PBEsol run on Cu1 K1 N2 V1 in P-4m2, -2% uniaxial strain along [110] finished: average strain perpendicular to the loading direction = 0.239 %
PBE+D3(BJ) run on B3 zinc monoxide finished: volume = 12 Å³/atom; vs experiment: ZnO (P63mc): volume = 11.90 Å³/atom (293 K, diffraction)
GLLB-SC run on Li2BiNbO6 in R3, +1% uniaxial strain along [0001] (remark: doubtful) finished: hole eff. mass (directional harmonic avg.) = 2.845 m0
PBEsol run on Co2 Cu4 Pt1 in R3m, -1.2% biaxial strain in the (0001) plane finished: net magnetic moment μ = 0.5 μB/atom